DFT results

A15 PtNb3, (001) in-plane biaxial strain of -1%; DFT-PBEsol; atomic volume 16.6 Å³ per atom [measured: unstrained PtNb3 (Pm-3n): volume 17.16 Å³/atom (diffraction)]
monoclinic Ti3NbO8 (space group C2/m), (001) in-plane biaxial strain of +1.2%; DFT-PBE; atomic volume 11.1 Å³ per atom
orthorhombic BeCdSeTe (space group Pmm2); PET-OMat-S (machine-learned potential); atomic volume 25.9 Å³ per atom
rhombohedral GaAuSSe (space group R3m); PBE+D3(BJ) (remark: doubtful); atomic volume 23.6 Å³ per atom
tetragonal HgCs2F4 (space group I4/mmm), (001) in-plane biaxial strain of -1.5%; WC; atomic volume 21.8 Å³ per atom
tetragonal BiMgNa (space group P4/nmm); PET-OMAD-S (machine-learned potential); atomic volume 28.6 Å³ per atom
W2MoN3 (space group P3m1); AM05; atomic volume 11.5 Å³ per atom
trigonal Al2NP (space group P3m1), (10-10) in-plane biaxial strain of -1.5%; DFT-r2SCAN; atomic volume 14.7 Å³ per atom
orthorhombic CuNiV (space group Imm2); PET-OMat-S (machine-learned potential); atomic volume 11.8 Å³ per atom
Sr2NbTiO6 (space group P4/mmm); PET-OMAD-S (machine-learned potential); atomic volume 12.4 Å³ per atom
monoclinic Al2GaN3 (space group Cm), uniaxially strained by -2.4% along [100]; DFT-PBE; atomic volume 10.9 Å³ per atom
Ag3Al5 (space group P4/mmm), +1% biaxial strain in the (001) plane; EAM (force field); atomic volume 16.8 Å³ per atom
monoclinic NiPS3 (space group C2/m); PBE+D3(BJ) (remark: not the ground state); atomic volume 17.7 Å³ per atom
hexagonal NiMnP (space group P-62m); DFT-PBEsol; atomic volume 10.9 Å³ per atom
orthorhombic FeCo (space group Cmmm); DFT-PBEsol; atomic volume 10.9 Å³ per atom [measured: FeCo (Pm-3m): volume 11.66 Å³/atom (diffraction)]
orthorhombic In3AuNi2 (space group Cccm), under an applied pressure of 7.5 GPa; DFT-PBEsol; atomic volume 17.5 Å³ per atom